formula & space group & system & theory & remark & result & observed \\
\hline
alpha-tungsten diphosphide & - & - & r2SCAN meta-GGA & - & D(E) averaged from about 0.2 eV below to about 0.2 eV above EF 0.269 states/eV per atom; directionally averaged bare plasma frequency 2.877 eV; orientation-averaged ρλ product 27.71 10⁻¹⁶ Ω m² & - \\
NiRu2Hf3 & P4/mmm, No. 123 & - & r2SCAN meta-GGA & - & unit-cell edge length a 3.211 Å; c 9.613 Å; density 13.34 g cm⁻³; mean NN distance 2.772 Å & - \\
Ag2CaTe2 & P-3m1, No. 164 & - & WC & - & V/N 26.3 Å³/atom & - \\
PtLaO4 & P-1, No. 2 & in the LaNiO4 lattice & r2SCAN meta-GGA & doubtful: the cells may be in different spin or electronic states, so their differences needn't come from the stated change; without LO-TO splitting & highest Γ-point phonon frequency 773 cm^-1 & - \\
Zn2PdMg3 & P4/mmm, No. 123 & - & PET-MAD-S 1.6 (machine-learned potential) & - & formation energy from the elements -0.32 eV per atom & - \\
In5P2As2Sb & Cm, No. 8 & - & r²SCAN+D3(BJ)-ATM & doubtful: the gap is so narrow that the bands may be inverted & electron band mass 0.03 m₀ & - \\
PdZrGe & P63mc, No. 186 & - & MVS & - & D(E) averaged from about 0.2 eV below to about 0.2 eV above EF 0.271 states/eV per atom & - \\
Zn2LiNaRb2O4 & Cm, No. 8 & - & PBE0 & doubtful: it includes the strain energy of another functional's geometry & mixing enthalpy with respect to C2/m RbLiZnO2 and C2/m RbNaZnO2 13.96 meV atom⁻¹ & - \\
InZn2AgSe4 & I-42m, No. 121 & - & PET-MAD-S 1.6 (machine-learned potential) & - & formation energy from the elements -0.68 eV per atom & - \\
HfSSe & P3m1 & - & DFT-LDA & - & V/N 22.0 Å³/atom & - \\
WC-type molybdenum mononitride & P-6m2, No. 187 & - & DFT (PBEsol) & - & V/N 9.9 Å³/atom & MoN (P63mc): volume = 10.01 Å³/atom (diffraction) \\
SnInV4C2 & P-6m2, No. 187 & - & OFR2 & - & D(E) averaged from about 0.2 eV below to about 0.2 eV above EF 0.727 states/eV per atom & - \\
TaCs3S2Se2 & Fmm2, No. 42 & (001) plane strained biaxially by +2% & HSE06 hybrid DFT & - & V/N 41.3 Å³/atom & - \\
AuPdRhZr & Pmmm, No. 47 & uniaxial strain ∥ [010]: -0.8% & DFT-LDA & - & D(E) averaged from about 0.2 eV below to about 0.2 eV above EF 0.193 states/eV per atom; average Fermi velocity 3.589 10⁵ m/s & - \\
Ni3Ta4 & P6/mmm, No. 191 & - & BLYP & doubtful: it includes the strain energy of another functional's geometry & formation energy from the elements -0.17 eV per atom & - \\
WNbAsP & Imm2, No. 44 & - & DFT (PBEsol) & - & νH 0.271; polycrystalline longitudinal elastic wave velocity vl 5.997 km/s; S-wave velocity of the polycrystalline material 3.359 km/s; Debye temperature from elastic wave velocities 444.7 K & - \\